Computed values

| compound | symmetry | case | method | remark | result | observed |
|---|---|---|---|---|---|---|
| Hf3TiP4 | P-6m2 | P-6m2 order with 50% unlike pairs | DFT (PBEsol) | - | volume 17 Å³/atom | - |
| SnW2TaS8 | P3m1 | +2% axial strain in the [11-20] direction | r2SCAN+D3(BJ) | - | density of states within about 0.4 eV of the Fermi level 0.201 states/eV per atom; energy relative to the unstrained cell 4.385 meV/atom; uniaxial stress, positive in tension 3.659 GPa | - |
| Sn2CdS3 | Cmcm | - | r2SCAN+rVV10 | - | density of states within about 0.4 eV of the Fermi level 0.067 states/eV per atom; energy relative to the I4/mmm order 4.359 meV/atom | - |
| CuFeAg2As2O8 | P-4 | - | r2SCAN meta-GGA | - | transverse speed of sound in a polycrystal 2.030 km/s; elastic Debye temperature 281.5 K | - |
| SrCa2MoN4 | Pmn21 | at 2 GPa | N12 | - | volume 17 Å³/atom | - |
| CuCo6Ti5 | Immm | - | HSE06 hybrid DFT | - | volume 12 Å³/atom | - |
| V2NiAl2B2 | Cmmm | -1% biaxial strain in the (001) plane | r2SCAN meta-GGA | - | volume 10 Å³/atom | - |
| IrSrBa2Se6 | Fm-3m | - | DFT (PBEsol) | - | density of states within about 0.2 eV of the Fermi level 1.312 states/eV per atom | - |
| ordered Ba0.5Sr0.5AuSF | P4mm | - | DFT (PBEsol) | - | energy of formation -1.9 eV/atom | - |
| GaNi6Mg | P4/mmm | cell parameters taken from MgPt6Ga | TASK | - | net moment 0.3 μB/atom | - |
| PdY3 | Cmcm | at 6 GPa | DFT (PBEsol) | - | density of states within about 0.2 eV of the Fermi level 1.086 states/eV per atom | - |
| TaLiS3 | Pnma | under biaxial strain of +3% in the (010) plane | evGW0@r2SCAN | - | calculated band gap 2.1 eV | - |
| ordered GaP0.2As0.6Sb0.2 | Imm2 | - | MS-PBEl | - | hole mass (harmonic mean over directions) 0.085 m_e | - |
| Si | Pm-3m | - | DFT-LDA | - | volume 16 Å³/atom | Si (Fd-3m): volume = 20.02 Å³/atom (diffraction) |
| SnCoAu2 | P4/mmm | - | r2SCAN meta-GGA | doubtful: it relaxed to a cell whose proportions differ from the given one's by over 8% | net moment 0.5 μB/atom | - |
| Al7As3Sb4 | R3 | cell parameters taken from Ga7As3Sb4 | DFT (PBEsol) | - | mean electron mass 0.32 m_e | - |